orthorhombic TiRuSi (space group Pnma) by PBE → volume 14.6 Å^3/atom [observed: TiRuSi (Ima2): volume 14.16 Å³/atom (diffraction)]
tetragonal Ca₄ZnO₅ (space group I4/mmm), +0.8% [001] uniaxial strain by PBE → volume 13.5 Å^3/atom
trigonal Fe₈PtNi₃ (space group P3̄m1), -1.5% [0001] uniaxial strain by MACE-MPA-0 (machine-learned potential) → volume 12.2 Å^3/atom
Mo2Se3Te (space group Imm2), +3% biaxial strain in the (010) plane by LDA (remark: doubtful: the gap is so narrow that the bands may be inverted) → electron band mass 0.66 mₑ
trigonal KAgF₂ (space group P3̄m1) by PET-MAD-S 1.6 (machine-learned potential) → volume 16.6 Å^3/atom
hexagonal Cu₆ZnGe (space group P6̄m2), -1.6% biaxial strain parallel to (0001) by PBEsol → calculated band-gap energy 0.00 eV
tetragonal In₂PAs (space group P4̄m2), +2% biaxial strain parallel to (110), zero out-of-plane strain by GFN1-xTB (tight binding) → softest optical mode frequency at q = 0 (negative if unstable) 45.65 cm-1
zinc-blende GaSb, +1.5% biaxial strain parallel to (110) by revPBE+D3(BJ) → volume 29.0 Å^3/atom
monoclinic Mn₂NbMoO₈ (space group Pm) by PBEsol (remark: doubtful) → net magnetic moment μ 0.62 μ_B/atom
tetragonal Al₃Ni₂ (space group P4/mmm) by vdW-DF-cx → ΔEf -0.51 eV atom⁻¹ [observed: Al3Ni2 (hexagonal, P-3m1): formation enthalpy -282.4 kJ/mol (298 K)]
orthorhombic RbNaLi₂O₂ (space group Pmn2₁) by PBEsol → electron band mass 0.45 mₑ
monoclinic Sc₂InGaO₆ (space group Cm), uniaxial ε_[010] = +1.5%, ε⊥ = 0 by PBE → E_strain 1.792 meV atom⁻¹, applied uniaxial stress (σ > 0 for tension) 3.054 GPa
trigonal BaSrReSnO₆ (space group P3m1) by PBE → net magnetic moment μ 0.10 μ_B/atom
trigonal Co₂Al (space group P3̄m1) by SevenNet-l3i5 (machine-learned potential) (remark: without LO-TO splitting) → highest-frequency Γ mode without LO–TO splitting 336 cm-1
C, sheet by RPBE → softest optical mode frequency at q = 0 (negative if unstable) 824.7 cm-1
orthorhombic In₃AlP₃As (space group Aem2) by PBE+D3 → calculated minimum direct band gap 0.929 eV